DFT results

Si₂CGe (space group I4̄2d, no. 122); DFT-r2SCAN; lattice parameter a: 4.974 Å; c-axis lattice parameter: 9.634 Å
hafnium platinum silicide HfPtSi (space group Pnma, no. 62); DFT-PBEsol; lattice parameter a: 6.523 Å; b: 3.871 Å; c-axis lattice parameter: 7.499 Å; vs experiment: a = 6.544, b = 3.88, c = 7.5 Å (X-ray diffraction, on the paper's own axes)
ordered Al₀.₂₅Ga₀.₇₅As (space group P4̄m2, no. 115); DFT (LDA); lattice parameter a: 3.976 Å; c-axis lattice parameter: 11.23 Å; mass density: 5.012 g cm⁻³; average nearest-neighbour interatomic distance: 2.433 Å; average distance d_avg from Al to the 4 nearest atoms: 2.438 Å
Hf₂TiCN₂ (space group P3m1, no. 156); DFT-r2SCAN; lattice parameter a: 3.177 Å; c-axis lattice parameter: 7.686 Å
ordered Cd₀.₅Mg₀.₅Te (space group P3m1, no. 156), Te-site I (next to 3 Cd and 1 Mg), +1.6% biaxial strain in the (0001) plane, 1/18 doping; DFT-PBEsol; lattice parameter a: 4.649 Å; c-axis lattice parameter: 7.388 Å; average distance from the impurity site to the 4 nearest atoms: 3.028 Å; change in average atomic volume: 0.369 %
lithium arsenide Li₃As (space group P6₃/mmc, no. 194); DFT-PBEsol; lattice parameter a: 4.357 Å; c-axis lattice parameter: 7.778 Å; mass density: 2.486 g cm⁻³; average distance d_avg from As to the 11 nearest atoms: 2.700 Å; vs experiment: a = 4.39, c = 7.81 Å (Na3As type), density = 2.42 g/cm³ (hexagonal, calculated density)
Pd-Au compound PdAu₃, (111)-cut slab, slab thickness of about 9 Å; DFT-PBEsol; lattice parameter a: 5.696 Å; average nearest-neighbour interatomic distance: 2.820 Å; vertical height h between the lowest and highest atoms: 6.988 Å
ordered W₀.₅Mo₀.₅O₃ (space group P4cc, no. 103); DFT-PBEsol; lattice parameter a: 5.188 Å; c-axis lattice parameter: 7.980 Å
ordered Hf₀.₅Ti₀.₅O₂ (space group C2, no. 5), O-site F (next to 1 Hf and 2 Ti), F doping level: 5%; DFT-PBEsol; lattice parameter a: 5.531 Å; b: 5.533 Å; c-axis lattice parameter: 5.707 Å; average distance from the impurity site to the 3 nearest atoms: 2.198 Å; change in average atomic volume: 0.362 %
ordered Mg₀.₁₂₅Zn₀.₈₇₅O (space group P3m1, no. 156), O-site N (site 8 of 8), N doping level: 12.5%; DFT-PBEsol; lattice parameter a: 3.227 Å; c-axis lattice parameter: 21.06 Å; average distance from the impurity site to the 4 nearest atoms: 1.996 Å; change in average atomic volume: 0.112 %
Hf₃CN₂ (space group P3̄m1, no. 164), N-site O, sublattice concentration 1/8; DFT-r2SCAN; lattice parameter a: 3.228 Å; c-axis lattice parameter: 7.867 Å; average distance from the impurity site to the 6 nearest atoms: 2.345 Å; change in average atomic volume: 0.100 %
magnesium cadmium zinc oxide Mg₆CdZnO₈ (space group P2/m, no. 10), O-site F (site 3 of 4), F doping level: 6.25%; DFT-r2SCAN; lattice parameter a: 5.287 Å; b: 3.021 Å; c-axis lattice parameter: 10.22 Å; average distance from the impurity site to the 6 nearest atoms: 2.241 Å; change in average atomic volume: 2.720 %